{"formula": "B4 zinc oxide", "case": "pressure: 5 GPa", "xc": "GGA-PBE", "remark": "doubtful", "direction-averaged optical dielectric constant": 5.294, "lab value": "ZnO (wurtzite, P63mc) at ambient pressure: electronic permittivity = 3.72 (low temperature)"}
{"formula": "rutile germanium dioxide", "case": "+0.75% axial strain in the [110] direction", "xc": "rigid-ion Morse (force field)", "remark": "without LO-TO splitting", "highest optical phonon frequency at Γ [1/cm]": 968, "lab value": "unstrained GeO2 (rutile, P42/mnm): highest zone-centre phonon = 870 cm⁻¹ (single crystal, B2g, Raman)"}
{"formula": "Si5C3Ge2", "sg": "I-4m2", "case": "biaxially strained by -1.5% in the (001) plane", "xc": "SevenNet-0 (machine-learned potential)", "remark": "doubtful: it relaxed to a cell whose proportions differ from the given one's by over 8%", "strain energy per atom [meV atom⁻¹]": 2.983, "average in-plane normal stress (+ tensile, − compressive) [GPa]": -2.225}
{"formula": "GaAlO3", "sg": "Cm", "xc": "HSE06@PBE", "theoretical lowest direct band-gap energy E_dir [eV]": 4.877, "lab value": "GaAlO3 (alloy, R-3c): band gap = 6.45 eV (film, XPS energy-loss onset)"}
{"formula": "NiCuAl2", "sg": "P4/mmm", "case": "biaxially strained by +1% in the (001) plane", "xc": "GGA-PBE", "cell parameter a [Å]": 2.957, "cell length c [Å]": 5.841, "density ρ [g/cc]": 5.730, "⟨dNN⟩ [Å]": 2.532, "shortest Ni–neighbor distance in the first coordination shell [Å]": 2.514, "maximum distance from Ni to its first-shell neighbors [Å]": 2.514}
{"formula": "fluorite-type CoSi2", "sg": "Fm-3m", "case": "+2% biaxial strain in the (001) plane, other dimensions held", "xc": "GFN1-xTB (tight binding)", "lowest optical-branch frequency at the BZ center (negative for an imaginary mode) [1/cm]": 259.7}
{"formula": "Ge2O3H2", "sg": "R-3", "case": "[11-20], [1-100] shear strain component = +0.75%", "xc": "rev-vdW-DF2", "average electron effective mass [m₀]": 1.05}
{"formula": "MoCoNi", "sg": "I4mm", "xc": "MACE-MPA-0 (machine-learned potential)", "cell volume per atom [Å^3/atom]": 12.5}
{"formula": "PdTaNbS6", "case": "sheet, +6% uniaxial strain along a shortest lattice vector, other dimensions held", "xc": "PET-MAD-S 1.6 (machine-learned potential)", "strain energy per atom [meV atom⁻¹]": 35.00, "2D uniaxial stress σ (positive in tension) [N/m]": 5.560}
{"formula": "ordered Sn0.5Si0.5Pb2", "sg": "P3m1", "xc": "optB88-vdW", "N(E) within ~0.4 eV of EF [states/eV per atom]": 0.279}
{"formula": "WN (tungsten mononitride)", "sg": "P6_3/mmc", "xc": "rSCAN", "N(E) within ~0.2 eV of EF [states/eV per atom]": 0.388, "average vF [10⁵ m/s]": 8.240}
{"formula": "CsK3Hg4Sb4", "sg": "P2/m", "case": "+4.5% axial strain in the [100] direction", "xc": "GGA-PBE", "cell volume per atom [Å^3/atom]": 38.8}